Calculated properties

formula; space group; system; lab value; method; result
alpha-SnS; -; -; volume = 24.19 Å³/atom (diffraction); rev-vdW-DF2; mean atomic volume 24.6 A^3/atom
SnGaInZnN4; P-42_1m; -; -; r2SCAN; "D_calc 6.57 g/cm3; E_compound − E_competing phases 34 meV/atom; E_coh per atom 3.84 eV atom⁻¹"
SnPbO3; Imma; -; SnPbO3 (Fd-3m): volume = 15.39 Å³/atom (diffraction); r2SCAN; mean atomic volume 13.5 A^3/atom
VPaSiO7; P2_13; -; -; r2SCAN; "shear modulus 30 GPa; elastic modulus 81 GPa"
CoTbGe2; Cmcm; -; -; r2SCAN; mean atomic volume 17.5 A^3/atom
(100) Co13Mn8Sb8 surface; I-4m2; -; -; r2SCAN; surface energy 1.48 J/m²
KHf2N3; P-3m1; -; -; r2SCAN; "D_calc 8.75 g/cm3; E_coh per atom 6.27 eV atom⁻¹"
LiZn3InS5; P1; P on S's site; -; the study of a defect (r2SCAN+rVV10, against HSE06's band edges, with one trapped carrier's self-interaction removed); ΔE_f of the defect at midgap under optimal growth conditions for its formation 0.85 eV
CdAg3O4; Pm-3n; -; -; r2SCAN; magnetization M 0.00 μB per atom
Pd2Ni13Ta5; I4/mmm; -; -; r2SCAN; E_form -0.34 eV atom⁻¹
(001) V2Ti2C3 surface; C2/m; -; -; r2SCAN; work function Φ 3.65 eV
TiCd2O4; Fd-3m; -; -; r2SCAN; mean atomic volume 13.0 A^3/atom